{"formula": "rock-salt ZnO", "sg": "Fm-3m", "xc": "PET-OMAD-S (machine-learned potential)", "average volume per atom [Å³/atom]": 9.7, "experiment": "ZnO (P63mc): volume 11.90 Å³/atom (293 K, diffraction)"}
{"formula": "Au2AgNiIn2", "sg": "#5", "xc": "vdW-DF3-opt2", "density of states within about 0.2 eV of the Fermi energy [states/eV per atom]": 0.430}
{"formula": "LiRuIn2", "sg": "#225", "xc": "PBEsol", "average volume per atom [Å³/atom]": 16.6, "experiment": "volume 16.69 Å³/atom (diffraction)"}
{"formula": "hexagonal tricobalt nitride", "case": "(11-20) plane strained biaxially by -0.75%", "xc": "MS1", "density of states within about 0.2 eV of the Fermi energy [states/eV per atom]": 0.571, "spin polarization near the Fermi level [%]": -13.99, "largest on-site spin moment [μB]": 1.127}
{"formula": "stannite-type Cu2ZnSiTe4", "case": "(100) plane strained biaxially by +1.2%", "xc": "r²SCAN", "unit-cell edge length c [Å]": 12.04, "density ρ [g cm⁻³]": 5.649, "average nearest-neighbor distance ⟨dNN⟩ [Å]": 2.580, "d_min(Te–first shell) [Å]": 2.565, "maximum first-shell bond length around tellurium [Å]": 2.681, "strain along the (100) plane normal [%]": -1.327, "experiment": "unstrained Cu2ZnSiTe4 (stannite, I-42m): a = 5.972, c = 11.797 Å (300 K), density 5.77 g/cm³ (300 K, X-ray)"}
{"formula": "Zn6InSn", "sg": "#187", "xc": "r²SCAN", "remark": "doubtful", "density of states within about 0.2 eV of the Fermi energy [states/eV per atom]": 0.326}
{"formula": "Zn3CdSTe3", "sg": "#8", "xc": "HSE06", "effective mass of electrons [m_e]": 0.13}
{"formula": "Ga3Al3TeSe2S3", "sg": "P31m", "case": "+2% biaxial strain in the (0001) plane", "xc": "r2SCAN+D3(BJ)", "a-axis length [Å]": 6.578, "unit-cell edge length c [Å]": 7.960, "density ρ [g cm⁻³]": 3.740, "average nearest-neighbor distance ⟨dNN⟩ [Å]": 2.427, "d_min(Al–first shell) [Å]": 2.369, "maximum first-shell bond length around aluminum [Å]": 2.468}
{"formula": "LaCuO3", "sg": "R-3c", "case": "-0.5% biaxial strain in the (10-10) plane", "xc": "r²SCAN", "remark": "without LO-TO splitting", "highest optical phonon frequency at Γ [cm⁻¹]": 599}
{"formula": "GaAsS4", "sg": "#82", "case": "under 1.5 GPa pressure", "xc": "r²SCAN", "static dielectric constant κ": 8.7}
{"formula": "Mg2AuCu", "sg": "#225", "xc": "HSE06", "remark": "doubtful: it includes the strain energy of another functional's geometry", "E_form [eV per atom]": -0.37}
{"formula": "Sc2HfO5", "sg": "#15", "xc": "HLE16", "computed Eg (direct) [eV]": 4.282}
{"formula": "In3PSb2", "sg": "#119", "xc": "HSE06", "frequency of the lowest Γ-point optical mode (negative values denote imaginary frequencies) [cm⁻¹]": 41.91}
{"formula": "Zn2HgSe2Te", "sg": "#8", "xc": "r²SCAN", "frequency of the lowest Γ-point optical mode (negative values denote imaginary frequencies) [cm⁻¹]": 21.47}
{"formula": "TiAlSb", "sg": "P4/nmm", "xc": "r2SCAN+SOC", "E_form [eV per atom]": -0.31}
{"formula": "BeZn2Te3", "sg": "P3m1", "case": "at 1 GPa", "xc": "PBEsol+U+D3(BJ)-ATM", "average volume per atom [Å³/atom]": 24.8}